Formula, Symmetry, System, Theory, Remark, Result, experimental value
pyrochlore-type lanthanum zirconate, -, under uniaxial strain of -0.5% in the [111] direction, DFT (PBEsol), -, cell parameter a 10.73 Å; calculated density 6.153 g cm⁻³; mean NN distance 2.156 Å; shortest bond length from La to its first coordination sphere 2.318 Å; maximum first-shell La–neighbour separation r_max 2.615 Å; ⟨ε⊥⟩ 0.134 %, "unstrained La2Zr2O7 (Fd-3m): density 6.05 g/cm³; unstrained La2Zr2O7 (pyrochlore, Fd-3m): a = 10.786 Å (single crystal, X-ray diffraction)"
In₅AlP₆, "P4̄m2, no. 115", under uniaxial strain of +2.4% in the [001] direction, HSE06@PBE, -, calculated smallest valence-to-conduction band gap at the same k-point 1.316 eV, -
2H-silicon carbide, "P6₃mc, no. 186", -1.5% biaxial strain parallel to (0001), PET-OMat-S (machine-learned potential), -, volume 10 A^3/atom, unstrained SiC (P63mc): volume 10.34 Å³/atom (diffraction)
hexagonal Mg₂Ni, -, -1.2% biaxial strain parallel to (101̄0), PET-OMAD-S (machine-learned potential), -, volume 16 A^3/atom, unstrained Mg2Ni (P6222): volume 17.25 Å³/atom (diffraction)
GaAl₂As₂Sb, "P3m1, no. 156", -, DFT (PBEsol), -, volume 25 A^3/atom, -
niobium phosphide (NbP), "P6₃mc, no. 186", -, DFT (PBE), -, volume 20 A^3/atom, -
MgZn₃O₄, "P3m1, no. 156", +0.5% biaxial strain parallel to (0001), DFT (PBE), -, wavenumber of the lowest-lying optical phonon at the Brillouin zone centre (negative if imaginary) 71.43 1/cm, -
titanium orthosilicate (TiSiO₄), "P2, no. 3", +3% biaxial strain parallel to (100), MACE-MPA-0 (machine-learned potential), -, strain energy 4.284 meV atom⁻¹; average in-plane stress (tensile positive) 1.363 GPa, -
LiBiV4O12, P-1, -, CHGNet 0.3.0+D3(BJ) (machine-learned potential), without LO-TO splitting, maximum zone-center phonon frequency (no LO-TO splitting) 812 1/cm, -
Ba₂TiRuO₆, "P4/mmm, no. 123", -, DFT (PBEsol), -, N(E) within ~0.2 eV of EF 0.392 states/eV per atom, -
Dy17La2Cr4, I-42m, -, DFT (PBE), -, volume 30 A^3/atom, -
CoPdGeSi, "Pmn2₁, no. 31", -, TPSS, -, N(E) within ~0.2 eV of EF 0.329 states/eV per atom, -